Simulation summary

| compound | symmetry | case | method | result | experiment |
|---|---|---|---|---|---|
| monoclinic MnHgCl₂ | C2/m | (010) in-plane biaxial strain of +1.6% | TASK | total magnetic moment per atom 0.00 μB/atom | - |
| α-As2Te3 | C2/m | - | r2SCAN+D4+SOC | V/N 29.5 Å³ per atom | volume 28.45 Å³/atom (diffraction) |